Simulation summary

Formula	Symmetry	observed	Theory	Remark	Result
cubic boron arsenide	F-43m, cubic	C44 173 GPa (single crystal, 295 K, picosecond interferometry)	optB88-vdW	-	elastic constant C33 265 GPa; elastic constant C44 144 GPa; elastic constant C66 144 GPa
B<sub>6</sub>P (boron subphosphide)	R-3m, rhombohedral	-	revTPSS	-	volume 8.7 Å³/atom
Co2FeSi	Fm-3m	saturation moment per atom 1.5 μB (L2_1, 5 K, bulk, prepared at 1000 C)	MS2	-	net magnetic moment 1.48 μB/atom
CoTa<sub>2</sub>O<sub>6</sub> (cobalt tantalate)	P4<sub>2</sub>/mnm, tetragonal	-	HSE06+D3	D3 may have made this false	formation energy -2.63 eV/atom
rock-salt silver bromide	-	volume 24.07 Å³/atom (diffraction)	r²SCAN, at 300 K with vibrations	-	volume 24.9 Å³/atom
Cl<sub>7</sub>Nb<sub>3</sub>Se<sub>5</sub>	P2<sub>1</sub>/m, monoclinic	volume 24.81 Å³/atom (diffraction)	HSE06	it relaxed far from the starting structure	volume 31.0 Å³/atom
GaPd	P2<sub>1</sub>3, cubic	formation enthalpy -143.2 kJ/mol (powder, direct synthesis calorimetry)	r2SCAN	-	formation energy -0.65 eV/atom
trirutile zinc antimonate	-	volume 11.19 Å³/atom (diffraction)	revPBE+D3	-	volume 11.6 Å³/atom
skutterudite CeP<sub>12</sub>Ru<sub>4</sub>	-	-	HSE06+D3	in its own antiferromagnetic order	net magnetic moment 0.00 μB/atom
Ca<sub>3</sub>LiO<sub>6</sub>Os	R-3c, rhombohedral	a = 9.274, c = 10.78 Å (290 K, diffraction)	HSEsol	-	lattice constant a 9.170 Å; lattice constant c 10.644 Å
orthorhombic calcium chloride	Pnnm, orthorhombic	a = 6.24, c = 4.2 Å (on the paper's own axes)	HSEsol	-	lattice constant a 6.201 Å; lattice constant b 6.429 Å; lattice constant c 4.135 Å
Mg<sub>3</sub>N<sub>4</sub>SiSr	I4<sub>1</sub>/a, tetragonal	band gap 3.9 eV (approximate)	B3LYP	-	calculated band gap 4.24 eV